r²SCAN run on TaV3C [Pnma], (102) surface finished: surface energy γ = 3.04 J/m2
r2SCAN+U run on Mg7PdMo16O32 [I-42m] finished: net spin moment = 0.00 μB/atom
r2SCAN+rVV10 run on Ca2V3O8 [C2/m] (remark: the magnetic order is undecided) finished: maximum local magnetic moment = 0.80 μB, saturation magnetization = 0.23 T, energy gain of the FM state over the most stable alternative spin configuration = 1 meV per magnetic atom
HSE run on BaAu2GeSe4 [I222] finished: calculated min. direct gap = 1.04 eV, bandgap calculated with spin–orbit coupling (SOC) = 1.02 eV
r2SCAN+U run on Ni2GaO2(BO3) [Pbam] finished: V/N = 9.3 Å3/atom [experiment: volume 9.27 Å³/atom (diffraction)]
r²SCAN run on Ba3YMg4 (112) [P4/mmm] finished: surface energy γ = 0.56 J/m2
B3LYP run on Lu7Bi8ZrO32 [I222] finished: E_form = -2.07 eV per atom
r2SCAN+rVV10 run on Hg2GeTe4 (110) [I-4] finished: surface energy γ = 0.44 J/m2
HSE run on stannite copper magnesium tin sulfide finished: calculated min. direct gap = 1.48 eV, bandgap calculated with spin–orbit coupling (SOC) = 1.47 eV [experiment: band gap 1.6 eV]
r²SCAN run on HfFeGe2 [Pbam] finished: maximum local magnetic moment = 2.52 μB, saturation magnetization = 0.00 T, abs((N_↑ − N_↓)/(N_↑ + N_↓)) at E_F = 0.00 %, energy gain of the FM state over the most stable alternative spin configuration = -33 meV per magnetic atom
r2SCAN+rVV10 run on CuAlSnSe4 (213) [I-4] (remark: may be polar) finished: surface energy γ = 0.68 J/m2
r2SCANh run on Pd4SiSb [Pnma] finished: calculated energy gap = 0.00 eV
GGA-PBEsol run on MAX-phase Ti2GaN finished: V/N = 12.7 Å3/atom
r²SCAN run on BaMn2Sn2 [I4/mmm] finished: V/N = 26.6 Å3/atom
r²SCAN run on Ag8Zn3Sc4TiF28 [Pm] finished: net spin moment = 0.00 μB/atom
HSE run on Na8Tl7PbNi8F48 [P312] finished: calculated energy gap = 1.54 eV
r²SCAN run on Hf3CdN [Pm-3m] finished: bulk modulus B = 159 GPa
r2SCAN+D4, with faces that a learned potential relaxed and DFT didn't run on Sb2AsSe2 [C2/m] finished: E_f (5 nm NP, from slabs relaxed by MLIP, not DFT) = -0.089 eV per atom
r2SCAN+rVV10 run on MgGe64 [P-43m] finished: bulk modulus B = 65 GPa
revTPSS run on cubic Laves phase YIr2 finished: net spin moment = 0.00 μB/atom
r2SCAN+rVV10 run on InAsTe2 [R-3m] finished: V/N = 28.1 Å3/atom
r2SCAN+rVV10, against HSE06's band edges run on Cd5Se4S [P3m1], As on Se's site finished: energy separation between the deepest defect level and the nearest band edge = 0.77 eV, acceptor ionization energy = 0.80 eV, classical capture barrier = 0.23 eV, acceptor PL peak energy = 0.50 eV
RPBE run on tetragonal Zr2Cu (001) finished: RPBE-calculated oxygen adsorption energy ΔE_O* = -3.27 eV
r²SCAN run on Ag2ZnSiO4 [Pc], (100) surface (remark: may be polar) finished: surface energy γ = 0.83 J/m2
r2SCAN+U run on Rb7Na4AgCe4F24 [P1] (remark: the magnetic order is undecided) finished: net spin moment = 0.10 μB/atom
r2SCANh run on Cu16In8GaAl7Se16S16 [P1] finished: net spin moment = 0.00 μB/atom
r2SCAN+U run on Ca4MgFe3O8 [P-4] finished: maximum local magnetic moment = 3.38 μB, saturation magnetization = 0.23 T, energy gain of the FM state over the most stable alternative spin configuration = -56.7 meV per magnetic atom
r²SCAN run on Gd4C2I5 (001) [Immm] finished: E_vac − E_F = 2.92 eV
r2SCAN+U run on alpha-silver metavanadate finished: V/N = 14.4 Å3/atom [experiment: volume 14.08 Å³/atom (diffraction)]
r²SCAN run on Ca2YSbO6 [P21/c], (001) surface finished: surface energy γ = 1.28 J/m2
r²SCAN run on TcSb2 [Pnnm] finished: bulk modulus B = 113 GPa
r²SCAN run on Y3ScO6 [Ia-3] finished: E_form = -3.85 eV per atom